| Compound | Space group | System | Theory | Result | measured |
|---|---|---|---|---|---|
| tetragonal AgLuSe2 | P-421m, tetragonal | - | r²SCAN+rVV10 | net magnetic moment μ 0.00 Bohr magnetons per atom | - |
| hexagonal Ga2Ni6Si | P-62m, hexagonal | - | PBE | net magnetic moment μ 0.00 Bohr magnetons per atom | - |
| cubic MoBaO3 | - | - | r2SCAN | calculated bandgap 0.00 eV | - |
| tetragonal LiDFP | P-421m, tetragonal | - | rev-vdW-DF2 | net magnetic moment μ 0.00 Bohr magnetons per atom | - |
| monoclinic CrN2H6F3 | C2/m, monoclinic | - | r²SCAN+rVV10 | average volume per atom 8.1 A^3/atom | - |
| MnCl2 | P42/mnm | - | r²SCAN+U+rVV10 | ρ_calc 3.11 g cm⁻³; energy above the lowest-energy combination of other phases 11 meV per atom | MnCl2 (R-3m): density 2.98 g/cm³ (given as specific gravity) |
| A15 Ta3Si | - | - | r2SCAN | ρ_calc 14.31 g cm⁻³; energy above the lowest-energy combination of other phases 181 meV per atom; cohesive energy of the solid 7.44 eV/atom; DOS at EF 1.15 per eV per atom | Ta3Si (PTi3 type, P42/n): density 14.11 g/cm³ |
| K2AgFeI6 | P21/c | - | r²SCAN+rVV10 | calculated bandgap 0.56 eV | - |
| RbSn | C2/c | - | PBE | ΔHf -0.28 eV/atom | - |
| tetragonal zinc indium selenide | P-42m, tetragonal | - | HSE06 | calculated bandgap 1.86 eV | ZnIn2Se4 (phase not stated): band gap 1.82 eV (one of three discrepant reported values) |
| rhombohedral CoKO2 | R-3c, rhombohedral | - | r²SCAN+U | ρ_calc 3.03 g cm⁻³; energy above the lowest-energy combination of other phases 180 meV per atom | CoKO2 (tetragonal, P4/nmm): density 3.65 g/cm³ (powder, directly measured, not X-ray density) |
| Sc2Te3 | Fddd | - | HSE06 | calculated min. direct gap 0.60 eV | - |
| 2H-SnS2 | P-3m1 | - | HSE06+D3 | calculated bandgap 2.19 eV | band gap 2.25 eV (2H polytype, hexagonal layered, single crystal, 300 K, FTIR optical absorption) |
| MgCu2-type Fe2Zr | - | - | r2SCAN | ρ_calc 7.53 g cm⁻³; cohesive energy of the solid 5.21 eV/atom; DOS at EF 0.603 per eV per atom | density 7614 kg/m³ (C15 Laves, polycrystal, X-ray density) |
| cubic Pd3KGe | Pm-3m, cubic | - | a learned potential, on a structure that the potential relaxed and DFT didn't | mean atomic volume of the structure optimised with a machine-learned potential and not with DFT 20.97 A^3/atom; formation energy from a machine-learning potential on its own relaxed structure without DFT relaxation -0.006 eV/atom; MLP-predicted formation energy with respect to competing phases for a structure relaxed by the MLP only, without DFT 394 meV per atom | - |
| triclinic AgLiF3 | P-1, triclinic | - | r2SCAN | site magnetic moment (max.) 0.54 μ_B; magnetization 0.00 T; E(lowest non-FM order) − E(FM) -28 meV per magnetic atom | - |
| SrAuBi | P63mc | - | r2SCAN | ΔHf -0.82 eV/atom | - |
| rhombohedral europium(II) carbonate | R32, rhombohedral | - | r²SCAN+U, with Eu²⁺ and U = 5 eV | lowest empty 4f level in r2SCAN+U 12.8 eV; uppermost filled 4f level position calculated with r2SCAN + Hubbard U 2.2 eV | - |
| rhombohedral indium(I) chloride | R3m, rhombohedral | - | r²SCAN+rVV10 | net magnetic moment μ 0.00 Bohr magnetons per atom | - |
| tetragonal MnBaGe | P4/nmm, tetragonal | - | r2SCAN | net magnetic moment μ 0.00 Bohr magnetons per atom | - |
| hexagonal Ni2Y | P6/mmm, hexagonal | - | r2SCAN | average volume per atom 17.1 A^3/atom | Ni2Y (Fd-3m): volume 15.36 Å³/atom (diffraction) |
| monoclinic PbBa8Ge3 | Pm, monoclinic | - | HSE06 | calculated min. direct gap 0.31 eV | - |
| monoclinic Sc2LiSbO6 | P21/c, monoclinic | - | HSE06 | calculated min. direct gap 5.67 eV | - |
| tetragonal chromium(III) arsenate | P-421m, tetragonal | - | r²SCAN+U | site magnetic moment (max.) 2.38 μ_B; magnetization 0.00 T; E(lowest non-FM order) − E(FM) -19 meV per magnetic atom | - |
| tetragonal ZnLi2O2 | P-4m2, tetragonal | - | HSE06 | calculated bandgap 4.44 eV | - |
| orthorhombic Zn2CuCsSe3 | Ama2, orthorhombic | - | PBEsol | average volume per atom 24.0 A^3/atom | - |
| rhombohedral Ge2AsS2 | R3m, rhombohedral | - | PBE | calculated min. direct gap 0.51 eV | - |
| tetragonal MoMnBr4 | P-42c, tetragonal | - | r²SCAN+U+rVV10 | net magnetic moment μ 0.00 Bohr magnetons per atom | - |
| hexagonal YRbO2 | P63/mmc, hexagonal | - | HSE06 | calculated min. direct gap 5.42 eV; ρ_calc 5.03 g cm⁻³ | - |
| rhombohedral Sr2Na2NCl3 | R-3m, rhombohedral | - | PBE0 | average volume per atom 22.6 A^3/atom | - |
| hexagonal Li5AsTe | P63/mmc, hexagonal | - | r²SCAN+rVV10 | ρ_calc 3.01 g cm⁻³; energy above the lowest-energy combination of other phases 23 meV per atom; cohesive energy of the solid 2.90 eV/atom | - |
| CsCoO2 | C2 | transition: Néel | PBE+U linear response, mean field | T_N^MFA (linear response) 1099 K | - |